Simulation summary

[PET-OMat-S+D3(BJ) (machine-learned potential)] trigonal Al5As3InSb3 (space group P3m1), point defect S_Sb (site 3 of 3), 1 in 9: substitution energy = -1.13 eV
[r2SCAN] monoclinic P5Sb (space group P2_1/m): E_f = 0.09 eV per atom
[r2SCAN] cubic Ta3W5 (space group Im-3m), point defect Nb_Ta, 1 in 12: unit cell dimension a = 6.419 angstrom, average bond length at the dopant site (8 nearest neighbors) = 2.777 angstrom, ΔV/V (per-atom volumes) = 0.018 %
[PBEsol] orthorhombic Pb5Se3Te2 (space group Immm), (010) surface plane, 12.5 Å film: surface energy γ = 0.19 J/m2
[r²SCAN+D3(BJ)-ATM] BaH2TeO2F4 (space group Pmn21), (100) surface, 12.3 Å film: calculated energy band gap = 5.36 eV; vs measured: bulk BaH2TeO2F4 (Pmn21): optical gap 5.9 eV
[HSE06] orthorhombic Sc2Si3 (space group Fdd2), (100) surface plane, 9.0 Å film: work function = 3.55 eV
[mBEEF] orthorhombic Al4FeY (space group Pmma), (001) surface plane, 13.3 Å film (remark: doubtful: it includes the strain energy of another functional's geometry): surface energy γ = 1.44 J/m2
[r2SCAN] tetragonal CoRu3V4 (space group P4/mmm), point defect Mo_Ru (8-fold site), 1 in 12: substitution energy = -0.09 eV